Computed values

In3Ga3NAs5 (Pm), -1.6% uniaxial strain along [001] by DFT-HSE06 (remark: doubtful: the step to a band edge, which was taken from another method's bands, may not hold here) → calculated VBM–CBM gap 0.00 eV
BaSn3O4 (No. 8), on the lattice of PbSn3O4 by rev-vdW-DF2 → hole effective mass (harmonic mean over directions) 1.409 m_e
HfWO5 (No. 107) by CHGNet 0.3.0 (machine-learned potential) (remark: without LO-TO splitting) → highest phonon wavenumber at q = 0 (without LO–TO splitting) 1001 cm-1
HfPtSe4 (P2/m), +1.2% biaxial strain in the (100) plane by PBE+D3(BJ) → atomic volume 22.7 Å3/atom
TaNb4P5 (No. 187) by DFT-PBE → atomic volume 16.0 Å3/atom
AgAl7 (No. 166) by PET-OMat-S (machine-learned potential) → c44 27.86 GPa, Poisson's ratio νH in the Hill approximation 0.340, aggregate compressional wave velocity VP 5.475 km s⁻¹, vt (polycrystal) 2.699 km s⁻¹, Debye temperature ΘD from the average sound velocity 353.9 K
HgZnSe2 (R3m) by PET-OMat-S (machine-learned potential) (remark: without LO-TO splitting) → highest phonon wavenumber at q = 0 (without LO–TO splitting) 194 cm-1
Ba3SnO4, sheet by DFT-PBE (remark: doubtful) → E_vac − E_CBM 2.31 eV
CdHgSe2 (No. 156), -1.2% uniaxial strain along [1-100] by Stillinger-Weber (force field) → atomic volume 27.8 Å3/atom
In2PAs (P-4m2), +1.5% uniaxial strain along [001] by PET-OMAD-S (machine-learned potential) (remark: without LO-TO splitting) → highest phonon wavenumber at q = 0 (without LO–TO splitting) 296 cm-1
alpha-Rh2O3, +0.8% biaxial strain in the (0001) plane by DFT-PBE → hole effective mass (harmonic mean over directions) 2.089 m_e, strain energy 1.317 meV atom⁻¹, average in-plane stress (tensile positive) 2.450 GPa
MgCd2SSe2 (Imm2) by AM05 (remark: doubtful) → hole effective mass (harmonic mean over directions) 0.327 m_e
NiO (Fm-3m) by rVV10 (remark: not the ground state) → total magnetic moment per atom 0.93 μB/atom
B2NP (P-6m2) by PET-OMAD-S+D3(BJ) (machine-learned potential) → formation energy from the elements 0.17 eV atom⁻¹
BaTiO3 (No. 87), +2% biaxial strain in the (001) plane by DFT-PBE → atomic volume 16.1 Å3/atom [experiment: unstrained BaTiO3 (R3m): volume 12.84 Å³/atom (diffraction)]
TiMoSi2 (No. 25) by MACE-MPA-0 (machine-learned potential) (remark: doubtful: it relaxed to a cell whose proportions differ from the given one's by over 8%) → atomic volume 14.3 Å3/atom